Compound & Symmetry & System & Method & Result & observed \\
\hline
cubic perovskite lanthanum aluminate & - & biaxially strained by -0.75% in the (001) plane & DFT (PBEsol) & theoretical direct gap Eg,dir 3.434 eV & unstrained LaAlO3 (R-3c): band gap 5.6 eV (single crystal, optical measurement) \\
Al3GaIn2N4P2 & #1 & - & HSE06@PBE & theoretical E_gap 2.3 eV & - \\
BrI2PbRb & #123 & 3 GPa & SCAN & atomic volume 42 Å3/atom & - \\
MoReTe4 & #187 & - & PW91 & DOS near EF (about ±0.2 eV) 0.624 states/eV per atom & - \\